Calculated properties

- Nb₂CAs MAX phase: optB86b-vdW (remark: the same as without the splitting, since it is a metal in optB86b-vdW) ω_max(Γ) with LO-TO splitting 615 cm^-1
- BiCdO₂Cl (P2₁/m, monoclinic), lattice parameters and atomic positions from r2SCAN+rVV10: DD-r2SCANH with spin-orbit coupling calculated VBM–CBM gap 4.90 eV
- PbFeO(BO₃) (Pnma, orthorhombic): r2SCAN+U cell length a 7.125 angstrom, lattice parameter b 6.010 angstrom, unit cell dimension c 8.301 angstrom [measured: a = 7.009, b = 5.941, c = 8.334 Å (X-ray diffraction, on the paper's own axes)]
- MnP-type PdGe (Pnma): r2SCAN+rVV10 cell length a 5.743 angstrom, lattice parameter b 3.556 angstrom, unit cell dimension c 6.245 angstrom [measured: a = 5.782, b = 3.481, c = 6.259 Å (diffraction, on the paper's own axes)]
- LaTi₂Al₂₀ (Fd-3m, cubic): MS2 cell length a 14.646 angstrom [measured: a = 14.771 Å (298 K, diffraction)]
- kagome Fe₃Sn₂: optB86b-vdW net spin moment 1.22 μB per atom [measured: net moment = 1.26 μB/atom (roughly, at 5 K, by magnetometry, on a single crystal)]
- Cr₅Ge₃ (I4/mcm, tetragonal): PBEsol heat of formation -0.04 eV/atom
- ilmenite NaBiO3 (R-3): HSE06+D3 cell length a 5.515 angstrom, unit cell dimension c 15.582 angstrom [measured: a = 5.56, c = 16.02 Å (diffraction)]
- NdB₄ (P4/mbm, tetragonal): MS2 heat of formation -0.58 eV/atom [measured: formation enthalpy = -266 kJ/mol (give or take 0.016, at 298 K)]
- Na2IrO3 (C2/m): PBEsol, harmonic, on the crystal relaxed again in that (remark: without LO-TO splitting) highest phonon wavenumber at q = 0 (without LO–TO splitting) 541 cm^-1
- 1T-TiSe2 (P-3m1): HSE06+D3 heat of formation -1.27 eV/atom
- K2O2 (Cmce): vdW-DF2 cell length a 6.864 angstrom, lattice parameter b 7.103 angstrom, unit cell dimension c 6.556 angstrom [measured: a = 6.736, b = 7.001, c = 6.479 Å (diffraction, on the paper's own axes)]
- Ti₃GeC₂ (P6₃/mmc, hexagonal): B3LYP cell length a 3.108 angstrom, unit cell dimension c 17.916 angstrom [measured: a = 3.08, c = 17.76 Å (MAX phase)]
- hexagonal Fe₂P: HSE06 (remark: in the listed cell's axes, as a mean over any domains of the calculated Amm2 structure) C11 207 GPa, C12 60.6 GPa, C13 74.8 GPa, C33 168 GPa, C44 71.0 GPa, C66 73.1 GPa
- SnGeS₃ (P2₁/c, monoclinic): PBE cell length a 7.915 angstrom, lattice parameter b 10.711 angstrom, unit cell dimension c 6.922 angstrom, β 105.34 ° [measured: b = 10.22, c = 6.873 Å (on the paper's own axes)]
- Tl2Hg3Se4 (C2/c): RPBE (remark: it relaxed far from the starting structure) heat of formation -0.21 eV/atom
- Ba₅In₄Te₄S₇ (Imm2, orthorhombic): LDA average volume per atom 29.7 Å^3/atom [measured: volume = 31.43 Å³/atom (293 K, diffraction)]
- rock-salt KBr (Fm-3m, cubic): PBE+D3 νTO(Γ) 117 cm^-1 [measured: zone-centre TO phonon = 113 cm⁻¹ (rock-salt, single crystal, from assignment of second-order Raman spectra)]
- Ruddlesden-Popper Sr2TiO4 (I4/mmm): r2SCAN0 average volume per atom 13.4 Å^3/atom [measured: volume = 13.58 Å³/atom (diffraction)]
- rock-salt YbS: MS2 (remark: without LO-TO splitting) highest phonon wavenumber at q = 0 (without LO–TO splitting) 242 cm^-1 [measured: zone-centre TO phonon = 195 cm⁻¹ (300 K)]
- ZnSe: HSE06+D3 heat of formation -0.83 eV/atom [measured: formation enthalpy = -159.1 kJ/mol (298 K)]
- bixbyite Lu₂O₃: LDA bulk modulus B0 174 GPa [measured: bulk modulus = 161 GPa (powder, sonic resonance)]
- cadmium thiogallate (CdGa₂S₄): r2SCAN0 calculated VBM–CBM gap 4.33 eV [measured: band gap = 3.44 eV (298 K, direct; nature of gap disputed, absorption)]
- rutile SnO₂ (P4₂/mnm, tetragonal), at the r2SCAN geometry: DD-r2SCANH with spin-orbit coupling calculated min. direct gap 3.97 eV [measured: band gap = 3.5 eV (rutile)]